Compound, Space group, Case, Functional, Remark, Result, observed
HfTiSi2, #65, -, PW91, -, DOS within ~0.2 eV of E_F 0.534 states/eV per atom, -
BaBiO2Cl, #63, biaxially strained by -2% in the (001) plane, DFT (LDA), -, calculated lowest direct band-gap energy E_dir 3.307 eV, "unstrained BaBiO2Cl (Cmcm): band gap = 3.71 eV (powder, UV-vis diffuse reflectance)"
IrAgCdSn, #4, -, PET-OMAD-S (machine-learned potential), -, Hill shear modulus 28.26 GPa; Hill Young's modulus E_H 78.63 GPa, -
Na2Li2V5O12, #147, -, PBE+U, -, atomic volume 10.8 A^3/atom, -
HfSe2, #14, -, DFT-PBE, -, lowest optical phonon frequency at Γ (imaginary shown as negative) 47.64 cm^-1, -
CoRu, #166, -, DFT-PBEsol, -, Fermi-surface average of v_F 4.015 10⁵ m/s, -
Co9Cu5, #156, -, DFT-r2SCAN, -, net spin moment 1.14 μB/atom, -
TiAl2, Cmmm, +0.75% biaxial strain in the (001) plane, PET-OMat-S (machine-learned potential), -, strain-induced change in total energy 1.087 meV atom⁻¹; average in-plane stress (tensile positive) 1.405 GPa, -
Ta2Nb3C2N3, #38, -, DFT-r2SCAN, -, atomic volume 11.1 A^3/atom, -
In2AsSb, R3m, -, DFT-PBEsol, -, heat of formation -0.11 eV/atom, -
spinel Na2WO4, -, "biaxially strained by +2.4% in the (001) plane, cell otherwise fixed", DFT-PBEsol, -, CBM effective mass 0.55 m₀, -
ω-Ti, -, -, DFT-PBEsol, without LO-TO splitting, highest phonon wavenumber at q = 0 (without LO–TO splitting) 223 cm^-1, -